crystal & space group & system & theory & remark & result & measured \\
\hline
BaSrBiTaO6 & Cm & - & SevenNet-0 (machine-learned potential) & without LO-TO splitting & highest phonon wavenumber at q = 0 (without LO–TO splitting) 732 cm⁻¹ & - \\
Zr2LiS4 & P2/m & - & GGA-PBEsol & - & density of states N(E) averaged over approximately E_F ± 0.2 eV 0.322 states/eV per atom & - \\
SrPt6B2 & P6/mmm & - & r2SCAN meta-GGA & - & volumetric mass density 14.09 g/cm³; average distance from each atom to its closest neighbor 2.250 Å; lattice parameter a 5.631 Å; unit-cell parameter c 5.491 Å; average nearest-neighbor distance at the 12-coordinate Sr site 3.123 Å & - \\
Ta₄AlSi & I422, no. 97 & - & rSCAN & - & volume per atom 16.5 Å^3/atom & - \\
KLiMgSe₂ & I4̄m2, no. 119 & - & r2SCAN meta-GGA & - & volume per atom 25.0 Å^3/atom & - \\
TiWInC & P-6m2 & - & PET-OMAD-S (machine-learned potential) & - & incompressibility 158 GPa & - \\
Cs₂KRbCa₄Sb₄ & I4mm, no. 107 & uniaxial strain ε = -1% along [100] & GGA-PBEsol & - & volume per atom 40.2 Å^3/atom & - \\
La₃LuO₆ & P3m1, no. 156 & 15 GPa & r2SCAN meta-GGA & - & volume per atom 14.0 Å^3/atom & - \\
Ir₄PtAl₅ & P4/mmm, no. 123 & - & GGA-PBEsol & - & volume per atom 13.6 Å^3/atom & - \\
Lu₆Al₂O & Fm3̄m, no. 225 & - & r2SCAN meta-GGA & - & volume per atom 22.0 Å^3/atom & - \\
AgNi₂VS₄ & P4̄2m, no. 111 & - & HSE06 hybrid DFT & - & volume per atom 22.1 Å^3/atom & - \\
BaHgAsH & P4/nmm, no. 129 & - & DFT-LDA & - & density of states N(E) averaged over approximately E_F ± 0.2 eV 0.118 states/eV per atom & - \\
VB & I4₁/amd, no. 141 & - & rSCAN & - & density of states N(E) averaged over approximately E_F ± 0.2 eV 0.322 states/eV per atom & - \\
B2 MnPd & - & - & MACE-MPA-0 (machine-learned potential) & not the ground state; without LO-TO splitting & highest phonon wavenumber at q = 0 (without LO–TO splitting) 184 cm⁻¹ & - \\
In₄As₂NP & Cm, no. 8 & uniaxial strain ε = +2% along [001] & MACE-MPA-0 (machine-learned potential) & - & volume per atom 24.9 Å^3/atom & - \\
Na₂LiInBr₄Cl₂ & P1, no. 1 & - & HSE06 hybrid DFT & - & calculated band gap 4.24 eV & - \\
Cd₃SnSe₄ & I4̄2m, no. 121 & uniaxial strain ε = -2% along [100] & MACE-MPA-0 (machine-learned potential) & without LO-TO splitting & highest phonon wavenumber at q = 0 (without LO–TO splitting) 153 cm⁻¹ & - \\
AgRhPbS₄ & Imma, no. 74 & - & TASK & - & electron band mass 0.65 m0 & - \\
BaIr₂P₂ & I4/mmm, no. 139 & lattice fixed to that of BaIr₂As₂ & r2SCAN meta-GGA & - & c-axis resistivity scaling figure of merit (ρ_0λ) 17.18 10⁻¹⁶ Ω m² & - \\
ZrGa2Ge & P4/mmm & - & DFT-LDA & - & lowest optical phonon frequency at Γ (imaginary shown as negative) 34.98 cm⁻¹ & - \\
BaLaAuO₄ & I4mm, no. 107 & lattice fixed to that of BaLaCuO₄ & GGA-PBEsol & without LO-TO splitting & highest phonon wavenumber at q = 0 (without LO–TO splitting) 832 cm⁻¹ & - \\
alpha-GeTe & R3m, no. 160 & 2 GPa & r2SCAN meta-GGA & - & lattice parameter a 4.148 Å; unit-cell parameter c 10.65 Å; volumetric mass density 6.285 g/cm³; average distance from each atom to its closest neighbor 2.803 Å; minimum distance from Te to its nearest neighbors 2.803 Å; maximum first-shell bond length around tellurium 3.181 Å & GeTe (rhombohedral, R3m) at ambient pressure: a = 4.156, c = 10.663 Å (hexagonal axes), density 6.19 g/cm³ \\
NaAuCdS₂ & P3m1, no. 156 & - & r2SCAN meta-GGA & - & volume per atom 22.3 Å^3/atom & - \\
SrYAuSe3 & Cmcm & - & WC & doubtful: it includes the strain energy of another functional's geometry & enthalpy of formation -1.50 eV per atom & - \\
CrB-type YGe & - & uniaxial strain ε = -2.4% along [100] & GGA-PBEsol & - & lowest optical phonon frequency at Γ (imaginary shown as negative) 110.3 cm⁻¹ & - \\
chalcopyrite LiInS₂ & - & - & GGA-PBEsol & without LO-TO splitting & highest phonon wavenumber at q = 0 (without LO–TO splitting) 379 cm⁻¹ & LiInS2 (Pna21): highest zone-centre phonon 400 cm⁻¹ (at room temperature, by infrared reflectivity, on a single crystal) \\
YLuF₂Cl₄ & C2, no. 5 & - & HSE06 hybrid DFT & - & calculated band gap 6.27 eV & - \\
Nb2Cr3Mo & R-3m & - & GGA-PBEsol & - & volume per atom 14.3 Å^3/atom & - \\
Cd₃Al₂Te₆ & R3, no. 146 & - & r2SCAN meta-GGA & - & volumetric mass density 5.059 g/cm³; average distance from each atom to its closest neighbor 2.683 Å; lattice parameter a 7.786 Å; unit-cell parameter c 21.70 Å; average nearest-neighbor distance at the 4-coordinate Cd site 2.830 Å & - \\
Ti₃NbAl₂ & P3̄m1, no. 164 & - & GGA-PBEsol & - & volume per atom 16.2 Å^3/atom & - \\
CaGd₂InS & P4/mmm, no. 123 & - & HSE06 hybrid DFT & not the ground state & density of states N(E) averaged over approximately E_F ± 0.2 eV 0.308 states/eV per atom; degree of spin polarisation around E_F 37.70 %; Voigt–Reuss–Hill shear modulus 34.10 GPa; polycrystalline Young's modulus (Hill) 84.71 GPa; C11 148.6 GPa; C12 15.55 GPa & - \\
H₅NF₂ & Imm2, no. 44 & - & r²SCAN+D3(BJ) & - & volume per atom 8.4 Å^3/atom & H5NF2 (Pmna): volume 7.87 Å³/atom (diffraction) \\